Computed values

Sc₂BaTe₄ (Cmcm, No. 63) was studied in HSE06, where its calculated minimum direct band gap equals 1.30 eV. Within r2SCAN, Mn₄TaHf (P6̄m2, No. 187) is found to have a magnetic moment per atom of 0.0 μ_B/atom. Within LDA, ZrNi4As2 (P42/mnm) is found to have a calculated band gap E_g of 0.0 eV. Within r2SCAN+rVV10, the (111) facet of pyrochlore Ru₂Ca₂O₇ (remark: may be polar) is found to have a γ_surf of 1.4 J/m^2. Within r2SCAN, half-Heusler SnPtHf is found to have an average volume per atom of 21 A^3/atom. When it is measured, the volume is 20.94 Å³/atom (diffraction). Within r2SCAN, HoPt8 (I4/mmm) is found to have an incompressibility of 232 GPa. Within r2SCAN, MoHfC₂ (R3̄m, No. 166) is found to have a magnetic moment per atom of 0.0 μ_B/atom. YCdAsSe (P3m1) was studied in r2SCAN+rVV10, where its ρ_calc equals 5.59 g cm⁻³, its formation energy ΔE_cp relative to the most competing phases equals 15 meV per atom and its atomisation energy per atom equals 4.13 eV atom⁻¹.